Computed values

compound & symmetry & case & functional & remark & highest-frequency Γ mode without LO–TO splitting [1/cm] & lab value \\
\hline
D022 Al$_{3}$Ta & - & under biaxial strain of -1.5% in the (100) plane, other dimensions fixed & PET-OMat-S (machine-learned potential) & without LO-TO splitting & 364 & - \\
CsRb2MgBr5 & Immm & - & r²SCAN+D3(BJ) & without LO-TO splitting & 245 & - \\
Ca$_{2}$F$_{6}$Sr & P$\bar{3}$1m & (0001) plane strained biaxially by -0.8% & HISS & without LO-TO splitting & 396 & - \\
GePSrZn$_{2}$ & I4mm & - & DFT (PBEsol) & without LO-TO splitting & 273 & - \\
CaMgBiI & R-3m & - & HSE06+D3 & without LO-TO splitting & 252 & - \\
MgO$_{5}$TiZr & Cmc2$_{1}$ & at 8 gigapascals & r2SCAN meta-GGA & without LO-TO splitting & 794 & - \\
ordered SnS$_{0.5}$Te$_{0.5}$ & Pmn2$_{1}$ & - & rVV10 & without LO-TO splitting & 239 & - \\
As$_{2}$Nb & C2/m & under biaxial strain of +3% in the (100) plane, other dimensions fixed & r2SCAN meta-GGA & without LO-TO splitting & 265 & unstrained As2Nb (monoclinic, C2/m): highest zone-centre phonon 300 cm⁻¹ (single crystal, 10 K, polarized Raman scattering) \\